Calculated properties

Measurements on Ca4IrO6 (R-3c) find an ordered moment of 0.42 μB (for Ir, 4 K, neutron powder diffraction). We ran DFT-LDA on Ca₄IrO₆ in R3̄c and found that its largest spin moment on one atom is 0.544 μB.

When Ba at the La position (BaLa) in SrLa₂O₄ in Cmcm (Ba doping level: 25%) is calculated with TASK (remark: doubtful: the cells may differ in a second way, such as a distortion that only some of them made, so their differences needn't come from the stated change), the largest spin moment on one atom is 0.478 μB.

We ran vdW-DF on the (11-20) surface of NiF3 in R-3 (9.6 Å film) and found that its largest spin moment on one atom is 0.828 μB.

When MoVSe₄ in Pmma is calculated with HSE, the largest spin moment on one atom is 1.215 μB, the density of states within about 0.4 eV of the Fermi level is 0.175 states/eV per atom and the spin polarisation near the Fermi level is -30.43 %.

We ran GGA-PBEsol on cubic perovskite caesium manganese chloride and found that its largest spin moment on one atom is 4.336 μB.

When the Cr₂InCl₆(112̄0) surface in P3̄1m (slab thickness = 9.3 Å) is calculated with GGA-PBEsol, the largest spin moment on one atom is 3.202 μB.

When the BaVRuO₆(112̄0) surface in P312 (slab thickness = 7.7 Å) is calculated with GGA-PBEsol (remark: not the ground state), the largest spin moment on one atom is 1.121 μB.

We ran r²SCAN on CoP₂O₇ in C2 and found that its largest spin moment on one atom is 3.287 μB.

In experiments on Ba2LaRuO6 (P-1), the ordered moment is 1.96 μB (powder, for Ru, neutron diffraction). When Ba2LaRuO6 in R-3 is calculated with mTASK (remark: not the ground state), the largest spin moment on one atom is 2.253 μB.

When the double perovskite strontium cobalt tungstate(100) surface in I4/m (slab thickness = 5.5 Å) is calculated with HISS (remark: not the ground state), the largest spin moment on one atom is 2.499 μB.

When the Cs₂KNiF₆(110) surface in Fm3̄m (slab thickness = 6.3 Å) is calculated with HSE, the largest spin moment on one atom is 0.882 μB.

We ran GGA-PBEsol on Sr₂CoB₂O₆ in C2/m (remark: not the ground state) and found that its largest spin moment on one atom is 2.539 μB.

When the BaSr₂CrF₈(110) surface in P1̄ (slab thickness = 3.5 Å) is calculated with HSE, the largest spin moment on one atom is 3.279 μB.

We ran HISS on the FrRbMnF₆(110) surface in F4̄3m (slab thickness = 6.3 Å) and found that its largest spin moment on one atom is 2.675 μB.

We ran MGGAC on MnPt₃O₆ in Cmmm (remark: not the ground state) and found that its largest spin moment on one atom is 4.557 μB.

We ran EV93 on MgVO₃ in Cmcm and found that its largest spin moment on one atom is 1.010 μB.